First-principles data

With PBE0@PBE, we obtain for Ag substituting for Li (Ag_Li) in LiSiNO [Pca21] (1 of 8 replaced) a calculated largest energy gap near the Fermi level of 6.025 eV and a calculated gap between the highest occupied and lowest unoccupied levels of 6.025 eV.
With HSE06@PBE, we obtain for W2Mo2S5Se3 [P3m1] a calculated largest energy gap near the Fermi level of 0.963 eV and a calculated gap between the highest occupied and lowest unoccupied levels of 0.963 eV.
Calculations on WMoSe3Te [P3m1] with r2SCAN+rVV10 yield a calculated largest energy gap near the Fermi level of 0.896 eV and a calculated gap between the highest occupied and lowest unoccupied levels of 0.896 eV.
With r2SCAN+rVV10, we obtain for As substituting for Si (As_Si) (site 5 of 9) in GeSi9 [R3m] (1 of 36 replaced) a calculated largest energy gap near the Fermi level of 0.319 eV and a calculated gap between the highest occupied and lowest unoccupied levels of 0.000 eV.
Calculations on a neutral Zr antisite on the Ti site (Zr_Ti) (site 1 of 2) in ZrTi3O8 [Cmmm] (24 atoms per supercell) with GGA-PBEsol yield a calculated largest energy gap near the Fermi level of 2.176 eV and a calculated gap between the highest occupied and lowest unoccupied levels of 2.176 eV.
With GGA-PBEsol, we obtain for Rb2K2OBr2 [Imm2] a calculated largest energy gap near the Fermi level of 0.686 eV and a calculated gap between the highest occupied and lowest unoccupied levels of 0.686 eV.
Calculations on zinc monosulfide (ZnS) [I-4m2] ((001) biaxial strain, ε_∥ = -1%) with HSE06@PBE yield a calculated largest energy gap near the Fermi level of 3.419 eV and a calculated gap between the highest occupied and lowest unoccupied levels of 3.419 eV. In experiments on unstrained ZnS (phase not stated), the band gap is 3.54 eV (bulk).
Calculations on Cl substituting for Se (Cl_Se) (site 2 of 3) in Ga4TeSe3 [P3m1] (3.7% Cl substitution) with PBE+D3 yield a calculated largest energy gap near the Fermi level of 0.382 eV and a calculated gap between the highest occupied and lowest unoccupied levels of 0.000 eV.
Calculations on neutral interstitial Si (Si_i) in low cristobalite (silicon(IV) oxide) (24 atoms per supercell) with rSCAN yield a calculated largest energy gap near the Fermi level of 2.412 eV and a calculated gap between the highest occupied and lowest unoccupied levels of 1.998 eV. When undoped SiO2 (quartz, P3121) is measured, the band gap is 9.0 eV (approximate).
With optB88-vdW, we obtain for a neutral N vacancy (V_N) (next to 3 In and 3 Y) in YSc2InN4 [R3m] (32 atoms per supercell) a calculated largest energy gap near the Fermi level of 0.420 eV and a calculated gap between the highest occupied and lowest unoccupied levels of 0.000 eV.
Calculations on HfSiC2 [R3m] with TASK yield a calculated largest energy gap near the Fermi level of 1.953 eV and a calculated gap between the highest occupied and lowest unoccupied levels of 1.953 eV.
Calculations on hexagonal zinc telluride [P63mc] ((0001) biaxial strain, ε_∥ = +1%) with PBE+D3(BJ) yield a calculated largest energy gap near the Fermi level of 1.025 eV and a calculated gap between the highest occupied and lowest unoccupied levels of 1.025 eV. When ZnTe (P63mc) is measured, the band gap is 2.3 eV (nanostructure, micro-photoluminescence of single nanowires at room temperature).
Calculations on a neutral Mg vacancy (V_Mg) in MgZn2O3 [P63mc] (48 atoms per supercell) with B3LYP yield a calculated largest energy gap near the Fermi level of 2.138 eV, a calculated gap between the highest occupied and lowest unoccupied levels of 0.857 eV, a net magnetic moment of the simulation cell (spin only) of 2 Bohr magnetons and a maximum spin magnetic moment on a single atom of 0.486 Bohr magnetons. In experiments on MgZn2O3 (alloy, P63mc), the band gap is 3.99 eV (film, optical transmission).
With RPBE, we obtain for TaNb2VO10 [Pm] a calculated largest energy gap near the Fermi level of 1.532 eV and a calculated gap between the highest occupied and lowest unoccupied levels of 1.532 eV.
With r²SCAN, we obtain for P substituting for Ge in GeSi3 [C2/m] (25% P) a calculated largest energy gap near the Fermi level of 0.514 eV and a calculated gap between the highest occupied and lowest unoccupied levels of 0.000 eV.
With HSE, we obtain for Se substituting for Cl in Cs2AgInCl6 double perovskite [Fm-3m] (8.33% Se) a calculated largest energy gap near the Fermi level of 1.119 eV, a calculated gap between the highest occupied and lowest unoccupied levels of 0.000 eV, a net magnetic moment of the simulation cell (spin only) of 1 Bohr magnetons and a maximum spin magnetic moment on a single atom of 0.563 Bohr magnetons.